At the WC level, ScSnBr5 (Immm) (remark: doubtful: it includes the strain energy of another functional's geometry) shows an energy of formation of -1.34 eV/atom.
At the r2SCAN meta-GGA level, PbZn2SeTe2 (P3m1) (at 2 GPa) shows a lattice constant a of 4.228 Å, a lattice constant c of 23.26 Å, a density of 6.199 g/cm³, a mean distance to the nearest neighbour of 2.637 Å and a mean distance from the Zn site to its 4 nearest neighbours of 2.570 Å.
According to SevenNet-l3i5 (machine-learned potential), ordered Mg0.25Cd0.75S (R-3m) has an energy of formation of -0.72 eV/atom.
At the r2SCAN meta-GGA level, Pu2SOF2 (P-4m2) (P-4m2 order with 33% unlike pairs) (remark: doubtful) shows a density of states within about 0.4 eV of the Fermi level of 0.706 states/eV per atom and a spin polarisation near the Fermi level of 100 %.
According to DFT-LDA, Cs6TeSO8F2 (F-43m) (+3% biaxial strain in the (111) plane) has a theoretical smallest direct gap of 2.132 eV.
According to r2SCAN meta-GGA, PbRuO3 (P63/mmc) has a density of 9.388 g/cm³, a mean distance to the nearest neighbour of 2.115 Å, a lattice constant a of 5.643 Å, a lattice constant c of 13.71 Å and a mean distance from the Pb site to its 12 nearest neighbours of 2.823 Å.
At the DFT (PBEsol) level, ordered Sr0.2Ca0.8Ag (P4/mmm) (+1% biaxial strain in the (001) plane, other dimensions held) (remark: doubtful) shows a density of states within about 0.2 eV of the Fermi level of 0.695 states/eV per atom.
At the MACE-MPA-0 (machine-learned potential) level, ordered Ta0.5Nb0.5Mo (Pmmm) (-3% biaxial strain in the (010) plane, other dimensions held) (remark: without LO-TO splitting) shows a top optical phonon of 276 cm-1.
According to DFT (PBEsol), hafnium germanate (Cmmm) has a volume of 11.0 Å³/atom. In experiments on HfGeO4 (I41/a), the volume is 10.34 Å³/atom (diffraction).
According to r2SCAN meta-GGA, Ag5Au2 (I4/mmm) (-1% biaxial strain in the (100) plane) has an energy relative to the unstrained cell of 2.127 meV/atom and a mean in-plane stress, positive in tension of -1.969 GPa.
According to HSE06 hybrid DFT, Y3PbC (Pm-3m) (-1.6% biaxial strain in the (110) plane) has a theoretical band gap of 0.00 eV.
At the r2SCAN meta-GGA level, NbSbO5 (P4/nmm) shows a mean electron mass of 0.45 m_e.
At the TASK level, post-perovskite magnesium metagermanate (+1% biaxial strain in the (001) plane) shows a mean electron mass of 0.35 m_e.
According to HSE06 hybrid DFT, Pt2CuAl (Cmmm) has an energy of formation of -0.81 eV/atom.
At the r2SCAN meta-GGA level, Mg5PdIn (P4/mmm) shows a lattice constant a of 4.560 Å, a lattice constant c of 7.075 Å, a density of 3.869 g/cm³ and a mean distance to the nearest neighbour of 2.816 Å.
According to CHGNet 0.3.0 (machine-learned potential), HMnOI (Pmc21) (-3% biaxial strain in the (010) plane) has an energy relative to the unstrained cell of 3.803 meV/atom and a mean in-plane stress, positive in tension of -1.121 GPa.